{"compound": "BaScMg2", "space_group": "P4/mmm, no. 123", "method": "r²SCAN", "CIELAB lightness L*": 79, "CIELAB a*": -2, "b* coordinate in CIELAB colour space": 4, "CIELAB chroma C*": 4}
{"compound": "Cs2SiB4S9", "space_group": "C2, no. 5", "method": "r2SCAN+rVV10", "valence-band separation E_v1 − E_v2 [eV]": 0.31}
{"compound": "Sn5F12", "space_group": "P21/c, no. 14", "method": "r²SCAN", "C46 [GPa]": 1.5}
{"compound": "ScInMo2O8", "space_group": "P-3m1", "method": "r2SCAN+U", "modulus of rigidity (G) [GPa]": 18.9, "Young's modulus E [GPa]": 48.6, "lateral contraction ratio ν": 0.29, "ρ [g/cm3]": 3.73, "bulk modulus [GPa]": 33.0, "universal anisotropy index A^U": 1.0}
{"compound": "CdGa4Bi4S", "space_group": "R3m, no. 160", "method": "r2SCAN+rVV10", "real dielectric function ε_1(633 nm)": 6.5, "imaginary part of the dielectric function at 633 nm": 15}
{"compound": "La2IrSi2", "space_group": "C2/m, no. 12", "method": "r²SCAN", "enthalpy of formation [eV/atom]": -0.94}
{"compound": "SrCaGa3", "space_group": "Cmcm", "method": "r²SCAN", "width of the photon-energy range with hyperbolic dispersion [eV]": 0.00, "interband ε_2 averaged over 800–2500 nm": 20}
{"compound": "C2H6Zn", "space_group": "P21/c", "experiment": "volume 10.61 Å³/atom (150 K, diffraction)", "method": "r2SCAN+rVV10", "atomic volume [A^3/atom]": 9.2}
{"compound": "WNiRhPt", "space_group": "I-4m2, no. 119", "method": "r²SCAN", "K_0 [GPa]": 301}
{"compound": "MgIrSn3", "space_group": "C2/m, no. 12", "method": "r²SCAN", "CIELAB lightness L*": 79, "CIELAB a*": 1, "b* coordinate in CIELAB colour space": 0.00, "CIELAB chroma C*": 1}
{"compound": "ordered TiI1.5Cl1.5", "space_group": "Pm, no. 6", "method": "r2SCAN+U+rVV10", "separation of the two highest valence bands in the VBM spin channel [eV]": 0.00}
{"compound": "K2NaRhCl6", "space_group": "P-3m1", "method": "r2SCAN+rVV10", "n-type DOS effective mass [mₑ]": 4.2, "effective density of states at the conduction band edge at room temperature [cm^-3]": 2.2e+20, "spacing of the two lowest CBs [eV]": 0.36, "effective mass of a hole (m*_h) [mₑ]": 5.2, "hole DOS mass m_dh [mₑ]": 8.6, "valence-band effective DOS at room temperature [cm^-3]": 6.3e+20}